First-principles data

ordered Cd0.625Hg0.375Te [Pm, no. 6], Pm atomic arrangement with 50% mixed pairs / LDA / energy relative to the Pm order with 33% unlike pairs: 0.614 meV/atom
ZnMg6O7 [R-3m, no. 166], biaxial ε_∥ = -0.5%, (11-20) plane / PBE / volume: 9.6 Å³/atom
BiGaFe6 [P-6m2, no. 187], FM ordering / r²SCAN / density of states within about 0.2 eV of the Fermi level: 0.517 states/eV per atom / spin polarisation near the Fermi level: -36.41 % / largest spin moment on one atom: 2.808 μB
Ba2Sc4ZrNbO12 [Pm] / MACE-MPA-0 (machine-learned potential) / shear modulus (Hill average): 59.03 GPa / Young's modulus (Hill average): 155.9 GPa / Poisson's ratio (Hill average): 0.321 / longitudinal speed of sound in a polycrystal: 6.486 km/s / transverse speed of sound in a polycrystal: 3.333 km/s / elastic Debye temperature: 472.9 K
Y3AlO6 [R3] / SevenNet-0 (machine-learned potential) / bulk modulus: 141 GPa
ordered GaP0.75Sb0.25 [Amm2, no. 38] / GFN1-xTB (tight binding) / lowest optical phonon at the zone centre (negative if imaginary): 36.80 cm⁻¹
tetragonal BiOCl [P4/nmm, no. 129], ε_[001] = +1%, uniaxial / LDA / theoretical band gap: 2.49 eV [measured: unstrained BiOCl (P4/nmm): band gap 3.2 eV (approximate value)]
MoTaS4 [P-6m2, no. 187] / optB88-vdW / theoretical band gap: 0.00 eV
InAuAsCl [P3m1, no. 156] / r²SCAN / density of states within about 0.2 eV of the Fermi level: 0.422 states/eV per atom
Ge2As2STe4 [R3m, no. 160] / rev-vdW-DF2 / theoretical smallest direct gap: 0.507 eV
Mg2CoF6 [P-31c] / PBE+U / formation energy: -3.32 eV/atom
Sn2GeSiO8 [Pmmm, no. 47], shear strain of +1.5% between the [010] and [100] directions / MACE-MPA-0 (machine-learned potential) / energy relative to the unstrained cell: 1.018 meV/atom / shear stress: 2.012 GPa
LaSi2 [P4132, no. 213] / r²SCAN (remark: without LO-TO splitting) / highest zone-center phonon: 410 cm-1
Fe [Fm-3m], +0.8% biaxial strain in the (001) plane / EAM (force field) / volume: 11.8 Å³/atom [measured: unstrained Fe (Im-3m): volume 11.77 Å³/atom (300 K, diffraction)]
NiSbS3 [C2/m] / PBE / theoretical band gap: 0.00 eV
SiGe [Pmma], +1% biaxial strain in the (010) plane / Tersoff (force field) / lowest optical phonon at the zone centre (negative if imaginary): 181.2 cm⁻¹
Al2Ni [I4/mmm, no. 139] / PBE / volume: 13.5 Å³/atom
AgCeSb2 [P4/nmm, no. 129] / PBEsol / largest spin moment on one atom: 0.525 μB [measured: ordered moment 0.33 μB (tetragonal ZrCuSi2 type, for Ce, neutron powder diffraction)]
Cd7Sb [P4/mmm, no. 123], at the lattice parameters of Cd7Ge / PBEsol (remark: doubtful) / density of states within about 0.2 eV of the Fermi level: 0.400 states/eV per atom
HgBa2H6 [I4/mmm, no. 139] / PET-OMAD-S (machine-learned potential) (remark: without LO-TO splitting) / highest zone-center phonon: 1395 cm-1
TiO2 [Fd-3m, no. 227] / PBEsol (remark: doubtful) / lowest optical phonon at the zone centre (negative if imaginary): 17.42 cm⁻¹
Mo3WSe3Te5 [Pm, no. 6] / PBE / theoretical band gap: 0.00 eV
ordered ReSe1.5Te0.5 [P-3m1, no. 164] / optB88-vdW / formation energy: 0.06 eV/atom
Cu2CsCl3 [Cmcm, no. 63] / PBEsol / lowest optical phonon at the zone centre (negative if imaginary): -32.38 cm⁻¹ / mean electronic relative permittivity: 3.452 / long-wavelength refractive index (mean over directions): 1.858
Mg6S4TeSe [R3, no. 146] / PBE+D3 / hole mass (harmonic mean over directions): 0.751 m_e
MoCo2NiSi8 [R3m] / SevenNet-l3i5 (machine-learned potential) / shear modulus (Hill average): 30.51 GPa / Young's modulus (Hill average): 86.25 GPa / elastic constant C11: 195.5 GPa / elastic constant C12: 153.9 GPa / elastic constant C13: 140.2 GPa / elastic constant C33: 239.2 GPa
SnGe3O8 [Immm], +1.6% uniaxial strain along [010] / PBE / theoretical smallest direct gap: 1.198 eV
ZnCd2S3 [I-4m2, no. 119], +3% (001) biaxial strain, out-of-plane dimension fixed / PBE / energy relative to the unstrained cell: 14.73 meV/atom / mean in-plane stress, positive in tension: 3.277 GPa
ordered Hf0.5Zr0.5Se2 [R-3m, no. 166] / AM05 / density of states at the Fermi level: 0.342 states/eV per atom
AgP2SbSe6 [C2, no. 5] / LDA / theoretical band gap: 0.78 eV
Ti2LaNaO6 [Amm2, no. 38] / PBEsol / volume: 11.6 Å³/atom
GaScBa2O4F2 [I4/mmm, no. 139], biaxial ε_∥ = -0.5%, (110) plane / LDA / energy relative to the unstrained cell: 0.627 meV/atom / mean in-plane stress, positive in tension: -1.307 GPa